When a (001)-oriented surface of MoWO₆ [P1̄] is calculated with r2SCAN+rVV10, the ionisation energy I at the semilocal level is 8.27 eV and the E_vac − E_CBM (semilocal DFT) is 6.04 eV.
We ran VASP (PBE) on the TiN/1.8 nm HfO₂/0.4 nm SiO₂ gate stack with 3 N in the O layer and 4 Pt in the contact atomic layer and found that its threshold voltage is 0.935 V, its log10 of the gate leakage current density is -8.29 A/cm², its channel charge density is 0.000173 10¹²/cm² and its effective work function of the gate electrode (Φm,eff) is 5.12 eV.
We ran HSE06+D3 on In₂MgSe₄ [I4̄] and found that its formation energy per atom is -0.86 eV atom⁻¹.
When interstitial H in Ho2LuNi2 [C2/m] is calculated with r²SCAN (remark: 4f moments left out), the H–host binding energy for a single guest atom is 0.96 eV, the volume occupied by a single inserted H atom is 1.3 Å³ and the net spin moment change of the simulation cell after inserting one hydrogen atom is -1.16 μ_B.
We ran HSE06, with the vacuum from r2SCAN+rVV10 on the (001) surface of Mo2O5Cl2 [C2/m] and found that its ionization energy (HSE06) is 8.93 eV and its EA (HSE06, most stable surface) is 5.87 eV.
When TaO₃ [Pm3̄m] is calculated with r²SCAN, the maximum local magnetic moment is 0.35 μ_B, the magnetisation μ0M is 0.19 T, the magnitude of the spin polarization at the Fermi level is 100 % and the lowest energy among non-FM spin configurations, referenced to FM is 25.1 meV per magnetic atom.
We ran r²SCAN on Pt4SiP7 [R3] and found that its formation energy per atom is -0.71 eV atom⁻¹.
We ran r2SCAN+rVV10 on CdBiO₂Cl [R3̄m] and found that its net magnetization is 0.00 μB per atom.
When Ga₂CuPS₆ [Cc] is calculated with LDA, the formation energy per atom is -0.48 eV atom⁻¹.
When CuInSe₂ doped to 10^16 cm⁻³ with cadmium and prepared at a growth temperature of 900 °C, a copper share of 1 and an anion share of 1 is calculated with HSE (33% exact exchange) defect energies with mass action, the log10(compensating charge concentration [cm^-3]) is 17.93 and the supersaturation (μ − μ_sat) is -1.13 eV.
We ran r²SCAN on BeLu₂O₄ [Pnma] and found that its volume per atom is 12.0 Å³ per atom.
When Cs3Li2Y5O10 [P3m1] is calculated with r²SCAN, the net magnetization is 0.00 μB per atom.
We ran VASP (PBE, one k-point) on a Si layer (2 µm, dopant density 5e15 atoms/cm³) containing Te–Ga defects and found that its first level above the valence band edge is 0.836 eV, its last level's depth below the conduction band minimum is 0.318 eV and its common logarithm of the dark current is -20.0 A/cm².
When NV⁻ in diamond with side Si at (+1, +1, 0)% strain, 0.7% ¹³C and 3.5% ²⁹Si is calculated with our DFT code (PBE, 216 sites) and PyCCE, the Fermi contact interaction for carbon-13 at C1 is 123 MHz, the number of nuclear memory qubits per defect is 0.262, the T2,Ramsey is 2.61 µs and the T2,echo is 1.42 ms.
When Co₄FeMnGe₂ [R3̄m] is calculated with r²SCAN, the maximum local magnetic moment is 3.31 μ_B, the magnetisation μ0M is 1.39 T, the magnitude of the spin polarization at the Fermi level is 100 % and the lowest energy among non-FM spin configurations, referenced to FM is 181 meV per magnetic atom.
When C-doped WS₂ (10^15.6 cm⁻³) grown at 900 °C with an anion share of 1 is calculated with VASP (PBEsol), the log₁₀ of the valence-band hole concentration in cm⁻³ is 10.43 and the supersaturation (μ − μ_sat) is 0.903 eV.
When NiTaGe [Pnma] is calculated with r²SCAN, the ρ_calc is 12.37 g/cc, the decomposition energy (negative if stable) is -85 meV atom⁻¹, the cohesive energy is 5.95 eV atom⁻¹ and the DOS at the Fermi level is 0.45 per eV per atom.
We ran r2SCAN+rVV10 on CuPbI₃ [R3m] and found that its formation energy per atom is -0.46 eV atom⁻¹.
We ran our DFT code (PBE) on the TaC electrode on a dielectric bilayer of 1.8 nm HfO₂ and 0.5 nm SiO₂ with 1 scandium, 3 nitrogen and 4 hafnium atoms in the capping, oxygen and contact planes respectively and found that its threshold voltage is 0.112 V, its log10 of the gate leakage current density is -1.89 A/cm², its channel charge density is 11.1 10¹²/cm², its effective work function of the gate electrode (Φm,eff) is 4.31 eV and its work of separation is 7.64 J/m2.
We ran HSE06+D3 on Sn₅ZrS₁₂ [P2/m] and found that its volume per atom is 21.8 Å³ per atom.
We ran VASP (PBEsol with hybrid band edges) on WSe2, doped with 10^20.64 cm⁻³ Nb, grown at 1100 °C with anion share 0.7 (remark: an upper limit) and found that its log10(compensating charge concentration [cm^-3]) is 12.
We ran r²SCAN on Ni3Ga4Ge3 [Im-3m] and found that its volume per atom is 14.9 Å³ per atom.
We ran HSE (33% exact exchange) defect energies in mass action on GaSb containing 10^19 Zn atoms/cm³, grown at 450 °C and anion richness 0.5 (0 = anion-poor, 1 = anion-rich) and found that its log₁₀ of the valence-band hole concentration in cm⁻³ is 19.00 and its supersaturation (μ − μ_sat) is -0.508 eV.
When Ca3PN [Pnma] is calculated with r2SCAN+rVV10, the volume per atom is 20.6 Å³ per atom. Experimentally, Ca3PN (Pm-3m) has a volume of 21.16 Å³/atom (diffraction).
We ran r2SCAN+rVV10 on HgMgNa₄F₈ [P2/m] and found that its net magnetization is 0.00 μB per atom.
When ReFeP [Pnma] is calculated with r²SCAN, the volume per atom is 11.6 Å³ per atom.
We ran GGA-PBE on Pa₂KAs₃ [P3̄m1] and found that its net magnetization is 0.00 μB per atom.
We ran r²SCAN on RhPtF₅ [C2/c] and found that its formation energy per atom is -1.50 eV atom⁻¹.
We ran GGA-PBE on the (0001) surface of LaYCoRu3 [P-3m1] (another cut, no spin) and found that its E_surf is 1.07 J/m2.
We ran r2SCAN+rVV10 on a (101̄4)-oriented surface of TaAgO₃ [R3̄c] and found that its E_vac − E_VBM is 5.84 eV.
We ran r2SCAN+rVV10 on Hf₂P₃S [P4/nmm] and found that its ρ_calc is 8.14 g/cc, its cohesive energy is 5.70 eV atom⁻¹ and its DOS at the Fermi level is 0.231 per eV per atom.
When NbC on twelve Al–N bilayers on −2%-strained GaN with In in plane 3 of the channel is calculated with our DFT code (LDA) (remark: planes in order from the GaN), the areal carrier density is 21.2 10¹²/cm², the average barrier height is 2.27 eV, the smallest buckling of any nitride plane is 0.58 angstrom, the depth of the two-dimensional electron system (2DES) is 5.59 angstrom and the intersubband energy separation ΔE is 1.17 eV.